| Formula | Symmetry | measured | Method | Formation enthalpy [eV per atom] |
|---|---|---|---|---|
| α-GeTe | R3m | formation enthalpy -49.6 kJ/mol (at 298 K) | DFT (PBEsol) | -0.11 |
| Li2AgF6 | P4_2/mnm | - | SevenNet-0 (machine-learned potential) | -1.76 |